Compound, Symmetry, Case, measured, Theory, Remark, Result
AlGaIn₂N₄, Pm, -, -, PBE, -, calculated widest gap in the density of states around E_F 0.957 eV; calculated E_LUMO − E_HOMO 0.957 eV
ε-CoSi, -, "neutral Si vacancy defect, Co-rich case, periodic cell with 32 atoms", -, WC, doubtful: it includes the strain energy of another functional's geometry, E_f 1.5 eV
ZnMgO₂, Pmn2₁, "(100) slab, slab thickness = 4.9 Å", -, rigid-ion Morse (force field), -, surface formation energy 1.3 J/m^2
FeAs2, Pnnm, "(010) surface, 12.0 Å film", -, WC, -, vacuum work function 5.0 eV
NaCuSe, Cmme, "neutral Se vacancy, under +0.8% of biaxial strain in the (110) plane, 24-atom cell, from the pure elements", -, PBE, -, E_f 2.3 eV
Ga2Al3AsSb4, Cm, "neutral Sb vacancy (site 2 of 4), 30-atom cell, from the pure elements", -, PBEsol+D3, doubtful: it includes the strain energy of another functional's geometry, E_f 3.0 eV
InS, -, ultrathin sheet, -, PBE+D3(BJ), -, CBM depth below vacuum 4.4 eV
BiSbS₃, P2₁/m, -, -, PBE+D3(BJ), -, V/N 25 Å³/atom
SnP₃, R-3m, "(10-11) slab, slab thickness = 5.4 Å", -, PET-OMat-S (machine-learned potential), -, surface formation energy 0.2 J/m^2
NiPdSi₂, P2₁, "(001) slab, slab thickness = 4.6 Å", -, PBEsol, -, N(E) within ~0.2 eV of E_F 0.385 states/eV per atom
β-quartz GeO₂, -, -, GeO2 (P42/mnm): volume 9.23 Å³/atom (diffraction), rigid-ion Morse (force field), -, V/N 17 Å³/atom
AlGaN₂, P3m1, "(11-20) slab, slab thickness = 6.2 Å", -, HSE06@PBE, -, calculated E_g (direct) 3.613 eV
Cs₃HF₂, Immm, -, -, SevenNet-l3i5 (machine-learned potential), -, bulk modulus 12 GPa
ReTiSi, P-62m, -, -, PBEsol, -, E_f -0.8 eV per atom
Al₄CuIr, I422, "(100) slab, slab thickness = 6.0 Å", -, r2SCAN, -, vacuum work function 4.4 eV
alpha-Bi₂O₃, -, -, "Bi2O3 (β, tetragonal, P-421c): band gap 2.58 eV", PBE+D4, -, calculated E_g (direct) 2.419 eV